Simulation summary

Task: estimate the r2SCAN+rVV10 result for LiMo2NS3 (Pm).
Answer: V/N 14.8 Å^3/atom

Q: What does HSE06 give for Pb2HfF8 (Pnma)?
A: The magnetization M is 0.00 μB per atom.

Q: What does r2SCAN give for orthorhombic beryllium silicon nitride?
A: The magnetization M is 0.00 μB per atom.

Q: What does r2SCAN+U give for Pb2FeTaO6 (P4/mmm)?
A: The V/N is 13.0 Å^3/atom.

Q: What does r2SCAN+rVV10 give for RbNbTeO6 (P312)?
A: The magnetization M is 0.00 μB per atom.

Q: What does DFT (r2SCAN) give for tetragonal spinel CaMn2O4 (start: r²SCAN)?
A: The band gap of the r2SCAN starting point for G0W0 is 1.61 eV.

Q: What does r2SCAN+rVV10 give for Nb2AsTe2 (R-3m)?
A: The V/N is 24.2 Å^3/atom.

Q: What does r2SCAN give for Li5Tm3Mg2N6 (C2) (remark: 4f moments left out)?
A: The magnetization M is 0.00 μB per atom.

Q: What does PBE give for RbMnF4 (P4/mbm)?
A: The V/N is 17.0 Å^3/atom.
Experimentally, RbMnF4 (P21/c) has a volume of 15.33 Å³/atom (293 K, diffraction).

Task: estimate the r2SCAN result for ZrCoAl (Cmcm).
Answer: V/N 15.6 Å^3/atom

Q: What does r2SCAN+rVV10 give for SbP6Cl3 (P31m)?
A: The magnetization M is 0.00 μB per atom.

Q: What does r2SCAN give for ScNbB3 (Cmcm)?
A: The enthalpy of formation is -0.87 eV per atom.

Q: What does r2SCAN+D4 give for arsenic trioxide (Pc)?
A: The enthalpy of formation is -1.29 eV per atom.
In the lab, As2O3 (phase not stated) shows a formation enthalpy of -157 kcal/mol (298 K).

Q: What does r2SCAN give for Fe4TlSb12 (Im-3)?
A: The magnetization M is 0.00 μB per atom.

Task: estimate the PBE result for YbHfO3 (Pnma).
Answer: V/N 13.0 Å^3/atom

Q: What does AFQMC on cohesion (against r2SCAN+rVV10) give for rock-salt strontium sulfide?
A: The ΔE_coh (AFQMC − DFT) is -0.16 eV per atom.